First-principles data

Experimentally, unstrained As2 Ni2 Sr1 (I4/mmm) has a band gap of 0 eV (a metal, no gap). According to HSE12s, As2 Ni2 Sr1 [I4/mmm] (biaxially strained by -1.5% in the (100) plane) has a calculated energy gap of 0.00 eV.
At the PET-OMat-S (machine-learned potential) level, As4 In5 N1 [Imm2] shows a heat of formation of -0.10 eV atom⁻¹.
At the vdW-DF2 level, rock-salt CsF [Fm-3m] (biaxially strained by +2.25% in the (001) plane) shows a hole effective mass mh* harmonically averaged over directions of 2.041 m0, a strain energy of 5.540 meV atom⁻¹ and a half-trace of the in-plane stress tensor (compression negative) of 1.267 GPa.
At the r2SCAN level, SrMgSe2 [R3m] shows a heat of formation of -1.79 eV atom⁻¹.
At the optPBE-vdW level, Cu2TeBr6 [R-3] shows a lowest q = 0 optical phonon frequency ν_opt (minus sign if imaginary) of 42.96 cm⁻¹.
According to PBEsol, As1 Mo1 [P-6m2] (-2% [0001] uniaxial strain) has an ab-plane electron-phonon resistivity at 300 K of 14.57 micro-ohm cm, a phonon-limited resistivity along the c axis at 300 K of 10.62 micro-ohm cm, an electron-phonon coupling constant λ of 0.245 and an electron mean free path at 300 K of 9.477 nm.
According to HISS, LaGdGa2Al6 [Amm2] has a D(E) averaged from about 0.4 eV below to about 0.4 eV above EF of 0.392 states/eV per atom, a spin polarization near EF of 0.47 %, a max. atomic spin moment ms of 7.206 μB and an enthalpy of mixing ΔH_mix from the I4mm end members LaGaAl3 and GdGaAl3 of 2.538 meV atom⁻¹.
According to r2SCAN, Al3 V2 [C2/m] has a length of lattice vector a of 9.144 Å, a lattice constant b of 3.382 Å, a lattice parameter c of 6.420 Å, a crystallographic density Dx of 4.235 g/cm3, a mean NN distance of 2.601 Å and a lattice angle β of the conventional cell of 133.8 degrees.
At the GW (G0W0 from r²SCAN) level, Pb1 Se1 Sn1 Te1 [P63mc] shows a calculated energy gap of 1.04 eV.
According to SCAN+rVV10, GaAlTe3 [Cmc21] has an atomic volume of 29.2 Å3/atom.
According to MACE-MPA-0 (machine-learned potential), As2 Ca1 O6 [P-31m] has a heat of formation of -1.95 eV atom⁻¹.
According to r2SCAN, ordered SnSe0.5S1.5 [R-3m] (remark: doubtful) has a static dielectric constant κ of 13.3.
According to PET-MAD-S 1.6 (machine-learned potential), Al5 Rh1 Ti2 [Cmmm] has a Hill-averaged shear modulus GH of 65.93 GPa, an isotropic Young's modulus in the Voigt–Reuss–Hill (VRH) scheme of 166.7 GPa, a Poisson's ratio νH in the Hill approximation of 0.264, a longitudinal wave velocity of the polycrystalline aggregate of 6.678 km s⁻¹, a polycrystalline transverse sound velocity of 3.780 km s⁻¹ and a ΘD (elastic) of 507.4 K.
According to rVV10, Bi3 Sb1 Se2 Te4 [R3m] (-0.75% [1-100] uniaxial strain) has a strain energy of 0.288 meV atom⁻¹ and a uniaxial normal stress (compression negative) of -0.366 GPa.
According to PET-MAD-S 1.6 (machine-learned potential), Ca2 Ga2 In1 [Immm] has a lowest q = 0 optical phonon frequency ν_opt (minus sign if imaginary) of 70.99 cm⁻¹.
According to PBEsol, ordered CaHgSi0.5Ge0.5 [P-6m2] has a crystallographic density Dx of 6.985 g/cm3, a mean NN distance of 2.803 Å, a length of lattice vector a of 4.461 Å, a lattice parameter c of 8.029 Å and a mean bond length between the Hg site and its 3 nearest neighbours of 2.576 Å.